Computed values

[PET-OMat-S (machine-learned potential)] HfTiSi (P-62m): volume = 17 Å³/atom
[bond-order (force field)] ZnTe (F-43m), -1.6% uniaxial strain along [111]: volume = 27 Å³/atom; vs observed: unstrained ZnTe (F-43m): volume = 28.08 Å³/atom (diffraction)
[DFT-PBEsol] Ca2Rh3Pt2B4 (Fmmm): volume = 14 Å³/atom
[DFT-PBEsol] rhombohedral PdAu2Zn2 (R-3m, #166), under an applied pressure of 3 GPa: volume = 15 Å³/atom
[DFT (r2SCAN)] tetragonal LiBaSeH (P4/nmm, #129): volume = 23 Å³/atom
[DFT-PBEsol] cubic In4AsP3 (Pm-3m, #221), uniaxial [110] strain of -1%: volume = 21 Å³/atom
[rVV10] orthorhombic titanium trisulfide (Cmcm, #63), -1.5% equibiaxial strain in (010): volume = 19 Å³/atom; vs observed: unstrained TiS3 (P21/m): volume = 18.12 Å³/atom (293 K, diffraction)
[DFT (r2SCAN)] tetragonal ScAl2Si (I4/mmm, #139): volume = 17 Å³/atom
[DFT-PBEsol] monoclinic Y4GeO8 (C2/m, #12): volume = 14 Å³/atom
[DFT (r2SCAN)] orthorhombic palladium monotelluride (Cmcm, #63): volume = 22 Å³/atom; vs observed: PdTe (P63/mmc): volume = 21.17 Å³/atom (diffraction)
[SevenNet-l3i5 (machine-learned potential)] tetragonal AgZnAsO4 (I-4, #82): volume = 16 Å³/atom
[r2SCAN+SOC] orthorhombic RuMoCN (Amm2, #38): volume = 10 Å³/atom
[PET-OMAD-S (machine-learned potential)] orthorhombic palladium diantimonide (Pnnm, #58): volume = 23 Å³/atom; vs observed: PdSb2 (Pa-3): volume = 22.51 Å³/atom (diffraction)
[SevenNet-0 (machine-learned potential)] tetragonal K2MgGeSe4 (I-42m, #121), +1.2% equibiaxial strain in (110): volume = 29 Å³/atom
[hybrid DFT (HSE06)] orthorhombic Cr4N (Cmmm, #65), under an applied pressure of 5 GPa: volume = 10 Å³/atom
[DFT (r2SCAN)] Ca2RhNiZn (Imm2), at 3 GPa: volume = 19 Å³/atom